Simulation summary

| Formula | Symmetry | Theory | Result | lab value |
|---|---|---|---|---|
| tetragonal Li₂B₄O₇ | I4₁cd, No. 110 | r2SCAN+rVV10 | lattice constant a 9.399 Å; lattice constant c 10.250 Å | a = 9.47, c = 10.279 Å (diomignite) |
| full-Heusler Pd₂TiSn | - | PBE+D3 | lattice constant a 6.384 Å | a = 6.335 Å (cubic MnCu2Al-type full Heusler, 300 K, powder XRD) |